formula	space group	case	experimental value	method	remark	result
AlTaO4	Cmmm	at 6 GPa	-	HSE	-	computed band gap 3.4 eV
Y2MnCoO6	P-6m2	+1% biaxial strain in the (11-20) plane	-	GGA-PBEsol	not the ground state	strain normal to the (11-20) plane -1.059 %
tetragonal ordered AlP0.5Sb0.5	P4/mmm	-	-	r2SCAN+D3(BJ)	-	density of states within about 0.2 eV of the Fermi level 0.470 states/eV per atom
CsCu2Cl3	Cmcm	-	a = 9.498, b = 11.887, c = 5.594 Å (diffraction, on the paper's own axes)	GGA-PBE	-	density 3.544 g/cm³; mean distance to the nearest neighbour 2.542 Å; lattice constant a 9.954 Å; lattice constant b 13.13 Å; lattice constant c 5.252 Å; mean distance from the Cl site to its first shell of neighbours 2.404 Å
orthorhombic SnCsClI2	Pmmm	uniaxial [010] strain of -1.5%	-	GGA-PBE	-	volume 44 Å³ per atom
trigonal Zn2MgS3	P3m1	(0001)-plane biaxial strain: +3%	-	PET-OMAD-S+D3(BJ) (machine-learned potential)	-	energy relative to the unstrained cell 14.34 meV/atom; mean in-plane stress, positive in tension 3.782 GPa
tetragonal ordered Ge0.5Si0.5S2	I-4	-	-	PBE0@PBE	-	computed band gap 4.2 eV
Fe3GaC	Pm-3m	-	-	PET-OMat-S (machine-learned potential)	-	bulk modulus 200 GPa
D022 VPd3	I4/mmm	-2.4% biaxial strain in the (001) plane	-	GGA-PBE	-	net magnetic moment 0.1 μB per atom
rhombohedral Al2Cu3Co2	R3m	(0001)-plane biaxial strain: +1%	-	EAM (force field)	-	energy relative to the unstrained cell 1.260 meV/atom; mean in-plane stress, positive in tension 1.548 GPa
trigonal Al2YScO6	P-3m1	-	-	DFT-LDA	-	mean electron effective mass 0.43 electron masses
tetragonal BaLi4N2	I4_1/amd	(110)-plane biaxial strain: +0.5%	-	PET-OMat-S (machine-learned potential)	-	energy relative to the unstrained cell 0.183 meV/atom; mean in-plane stress, positive in tension 0.401 GPa
wurtzite cadmium sulfide	-	(10-10)-plane biaxial strain: +2%	unstrained CdS (P63mc): volume = 25.12 Å³/atom (diffraction)	GGA-PBEsol	-	volume 25 Å³ per atom
monoclinic Tl3AsSe2S	Cm	-	-	PBE0@PBE	-	computed smallest direct gap 2.148 eV
orthorhombic ZrHf2Lu	Pmm2	-	-	DFT-LDA	-	formation energy 0.0 eV per atom
molybdenum disulfide (MoS2)	-	2D form, -2.4% in-plane biaxial strain	-	GGA-PBE	-	ionization potential 5.9 eV